First-principles data

YAlO3 (yttrium orthoaluminate) (R32), Ti dopant on an Y site (TiY), x_Ti = 12.5% | PBE | total spin moment ms of the cell: 1 μ_B | largest local magnetic moment (spin contribution): 0.877 μ_B
MoW2S6 (Cm), freestanding sheet, 2-layer | AM05 | theoretical bandgap energy: 1.2 eV
ordered Sn0.5Si0.5O2 (P-421m), (100) slab, 8.9 Å thin film | HSE03 | theoretical bandgap energy: 3.4 eV
InSb3Se3Te3 (Pm), sheet, 1 layer | PBE+D3(BJ) | formation enthalpy: -0.1 eV atom⁻¹
c-boron nitride | PBE0@PBE | theoretical Eg (direct): 11.35 eV [observed: BN (hexagonal (h-BN), P63/mmc): smallest direct gap = 6.45 eV (film, doped, 300 K, photocurrent excitation spectroscopy)]
Rh2As (Fm-3m), neutral As-on-Rh antisite, 24-atom cell | r2SCAN | DOS within ~0.4 eV of EF: 0.319 states/eV per atom
Pd6GeSi2 (P-62m) | r2SCAN | theoretical bandgap energy: 0.0 eV
Hg3Pb2CdS3Se3 (P31m) | r2SCAN (remark: doubtful: it includes the strain energy of another functional's geometry) | formation enthalpy: -0.4 eV atom⁻¹
PtMg2Si, (10-10) thin film, ca. 7 Å thick, in the ordered crystal's own setting, outermost Mg sites occupied by Ag | PBEsol | DOS within ~0.2 eV of EF: 0.475 states/eV per atom
Nb3SrC6 (R3m) | rSCAN | DOS within ~0.4 eV of EF: 0.353 states/eV per atom
cubic strontium fluoride (Fm-3m), (110) slab, 10.2 Å thin film | HSE06@PBE | E_vac − E_CBM: 0.8 eV
WGeSi (Cmcm), neutral missing W atom (VW), supercell size: 36 atoms, reference: pure elements | PBE (remark: doubtful: it includes the strain energy of another functional's geometry) | ΔEf: 1.7 eV
CrB-type molybdenum monoboride, neutral O interstitial defect (O_i), molybdenum-rich, 28 atoms/cell | PBEsol | ΔEf: 3.0 eV
ordered In0.5Ga0.5Sb (P3m1), (11-20) slab, 9.1 Å thin film | PET-MAD-S 1.6 (machine-learned potential) | surface energy: 0.4 J/m²
Hg8ZnS3Te6 (P31m) | Stillinger-Weber (force field) | volume per atom: 30 Å3/atom
LaAsTe (Pnma), neutral native La interstitial (La_i), supercell size: 24 atoms, reference: pure elements | PBE (remark: doubtful: it includes the strain energy of another functional's geometry) | ΔEf: 3.3 eV